Simulation summary

Sc$_{6}$MoO$_{12}$ (R-3) | HSE06 | calculated VBM–CBM gap: 3.80 eV
Ba2Hf7O16 (R-3) | HSE06 | calculated VBM–CBM gap: 5.73 eV
Mg$_{3}$WO$_{6}$ (R-3) | HSE06 | calculated VBM–CBM gap: 4.84 eV
Ag$_{2}$O$_{3}$ (Fdd2) | HSE06 | calculated VBM–CBM gap: 1.95 eV
Sr$_{2}$P$_{2}$S$_{6}$ (P2$_{1}$/c) | r2SCANh | calculated VBM–CBM gap: 4.25 eV
Y$_{3}$FeAl$_{3}$Si$_{2}$ (P-62m) | r²SCAN | calculated VBM–CBM gap: 0.00 eV
hatchite (TlAgPbAs$_{2}$S$_{5}$) | r2SCANh | calculated VBM–CBM gap: 2.26 eV
Ba$_{3}$Ni$_{2}$O$_{6}$ (I4/mmm) | r²SCAN | calculated VBM–CBM gap: 0.00 eV
ZnBeO$_{2}$ (I-42d) | DD-RSH-CAM with spin-orbit coupling | calculated VBM–CBM gap: 6.33 eV
Li$_{2}$Ti$_{3}$NbN$_{6}$ (C2/m) | r²SCAN | calculated VBM–CBM gap: 0.00 eV
Gd$_{2}$BiI$_{2}$ (P-3m1) | HSE06 | calculated VBM–CBM gap: 0.00 eV
Cs$_{2}$SmF$_{5}$ (Pnma) | r2SCAN+rVV10 (remark: 4f levels left out) | calculated VBM–CBM gap: 7.36 eV
MgZrO$_{3}$ (R3c) | G0W0 with spin-orbit coupling | calculated VBM–CBM gap: 7.19 eV
ordered Mg$_{0.25}$Zn$_{0.75}$Te (I-42m), start: r²SCAN | GW (G0W0@r2SCAN) | calculated VBM–CBM gap: 2.88 eV [observed: Mg0.25Zn0.75Te (alloy, F-43m): band gap 2.4 eV (UV-vis-NIR transmittance)]
CaGa9ZrO15(BO3) (P63/m) | HSE06 | calculated VBM–CBM gap: 5.37 eV
Ba$_{2}$SrTi$_{3}$O$_{9}$ (Cmm2) | DD-r2SCANH with spin-orbit coupling | calculated VBM–CBM gap: 3.77 eV